ordered Mo<sub>0.25</sub>W<sub>0.75</sub>Pt<sub>2</sub> [C2/m]; r2SCAN; cell volume per atom 15 Å^3/atom
ordered Pt<sub>2</sub>AgSe<sub>2.5</sub>S<sub>0.5</sub> [Cm]; r2SCAN; cell volume per atom 21 Å^3/atom
Cd<sub>3</sub>Gd [P6<sub>3</sub>/mmc]; MACE-MPA-0 (machine-learned potential); cell volume per atom 25 Å^3/atom
MgTe [P42/mnm]; r2SCAN; cell volume per atom 35 Å^3/atom [experiment: MgTe (P63mc): volume 33.00 Å³/atom (diffraction)]
SrZn<sub>2</sub> [P6<sub>3</sub>/mmc]; PBEsol; cell volume per atom 21 Å^3/atom [experiment: SrZn2 (Imma): volume 24.28 Å³/atom (diffraction)]
CaI<sub>6</sub>Sr<sub>2</sub> [C2/m]; r2SCAN+D3(BJ); cell volume per atom 44 Å^3/atom
GeHf<sub>3</sub>O<sub>8</sub> [P2]; r2SCAN; cell volume per atom 11 Å^3/atom
CSbTi<sub>2</sub> [R-3m]; SevenNet-l3i5 (machine-learned potential); cell volume per atom 15 Å^3/atom
Y2Hf2N3 [C2/m]; r2SCAN; cell volume per atom 15 Å^3/atom
ordered Hf<sub>0.8</sub>Zr<sub>0.2</sub>S<sub>2</sub> [C2/m]; HSE06+D3; cell volume per atom 23 Å^3/atom
ordered Cd<sub>0.4</sub>Zn<sub>0.6</sub>S<sub>0.4</sub>Se<sub>0.6</sub> [Cm]; N12; cell volume per atom 23 Å^3/atom
Ag<sub>2</sub>Au<sub>4</sub>Ca [I4/mmm]; r2SCAN; cell volume per atom 20 Å^3/atom